DFT results

2H-TaS2 in #194
functional: rVV10
E_f: -1.16 eV atom⁻¹
experiment: formation enthalpy = -354 kJ/mol (powder, Kubaschewski's thermochemical tables)

ordered Hf0.5Ti0.5O2 (001) in #12, 6.5 Å thick layer
functional: optB88-vdW
VBM depth below vacuum: 8.53 eV

Hf2ZrTiO8 in Pm, neutral Hf vacancy (site 2 of 2), 24-atom cell, from the pure elements
functional: MACE-MPA-0 (machine-learned potential)
E_form: 13.31 eV

AgCuSn (001) in #139, 19.2 Å thick layer
functional: DFT (PBE)
mean nearest-neighbor separation: 2.745 Å
film thickness (nucleus to nucleus): 16.61 Å
shortest nearest-neighbor distance: 2.704 Å

Sb2SeTe2 in #160, nanosheet, layer number N = 1
functional: PBE+D3(BJ)
remark: doubtful
E_vac − E_CBM: 4.00 eV

KCrAs2S7 in C2
functional: DFT (PBEsol)
unit cell dimension a: 8.862 Å
lattice constant b: 9.796 Å
lattice parameter c: 6.336 Å
density: 2.838 g/cm^3
mean nearest-neighbor separation: 2.303 Å
conventional unit cell angle β: 98.14 deg

ordered Sn0.5Ge0.5 (11-20) in #194, 6.2 Å thick layer
functional: DFT (PBE)
work function φ: 4.39 eV

ordered ZnSe0.25Te0.75 in #115, neutral zinc monovacancy (next to 4 Te), supercell size: 32 atoms
functional: DFT (PBEsol)
remark: doubtful
net spin magnetisation per cell: 0.212 μ_B
maximum atom-resolved spin moment: 0.014 μ_B

MoTe4Br, neutral molybdenum monovacancy in a sheet, supercell size: 36 atoms
functional: HSE06@PBE
E_vac − E_CBM: 3.92 eV

BAs in P63/mmc, sheet, 3 layers
functional: rev-vdW-DF2
VBM depth below vacuum: 5.13 eV

Hf4Co7Ge6 in #229, neutral hafnium monovacancy, pure-element reservoirs, 34-atom supercell
functional: DFT (PBE)
remark: doubtful: it includes the strain energy of another functional's geometry
E_form: 2.72 eV

PtPdSi in #119, copper atom occupying a palladium lattice site, substitution level 1/8
functional: DFT (PBE)
DOS within ~0.4 eV of E_F: 0.416 states/eV per atom

RuB2 (100) in #59, 7.1 Å thick layer
functional: r²SCAN+rVV10
remark: doubtful: it includes the strain energy of another functional's geometry
surface energy per unit area: 3.03 J m⁻²

CoAl6 (100) in #12, 12.9 Å thick layer
functional: DFT (r2SCAN)
work function φ: 4.20 eV

ZrSnS4 in #156, aluminum atom occupying a tin lattice site, substitution level 1/4
functional: SevenNet-0+D3(BJ) (machine-learned potential)
energy of substitution: -1.09 eV

SnPtS4 in #10
functional: DFT (LDA)
remark: doubtful: it includes the strain energy of another functional's geometry
E_f: -0.54 eV atom⁻¹